| compound | space group | functional | result | lab value |
|---|---|---|---|---|
| Ag2SiS3 | Cmc21, no. 36 | DD-r2SCANH with spin-orbit coupling | calculated band-gap energy 2.8 eV | - |
| vacancy-ordered double perovskite cesium tin(IV) chloride | Fm-3m, no. 225 | HSE | calculated band-gap energy 3.9 eV | band gap 3.9 eV (vacancy-ordered double perovskite) |
| AgIn2S3I | Cm, no. 8 | HSE | calculated band-gap energy 1.7 eV | - |
| SrAg2Sn2 | I4/mmm, no. 139 | r²SCAN | net magnetic moment μ 0.0 Bohr magnetons per atom | - |
| CuGa2Te3I | Cm, no. 8 | HSE | calculated min. direct gap 1.37 eV | - |
| ScInS2 | R-3m, no. 166 | DD-r2SCANH with spin-orbit coupling | difference between the lowest direct and fundamental band gaps (E_dir − E_g) in DD-r2SCANH 1.12 eV | - |
| defect stannite zinc gallium selenide | - | DD-RSH-CAM with spin-orbit coupling | calculated band-gap energy 2.4 eV | band gap 2.44 eV (defective stannite, single crystal, 0 K, temperature-dependent optical absorption) |
| Ba2BiCl | R-3m, no. 166 | r2SCAN+rVV10 | modulus of rigidity 13 GPa; Young's modulus (Y) 33 GPa | - |
| chalcopyrite magnesium silicon nitride | - | r²SCAN | r2SCAN electronic dielectric constant 4.16 | - |
| ZrMn4Si2 | P42/mnm, no. 136 | r²SCAN | atomic volume 14 Å³/atom | - |
| hexagonal Mn5Si3 | P63/mcm | r²SCAN | modulus of rigidity 88 GPa; Young's modulus (Y) 219 GPa | - |
| Ag2ZnI4 (silver tetraiodozincate) | I-42m, no. 121 | r²SCAN | calculated band-gap energy 2.6 eV | - |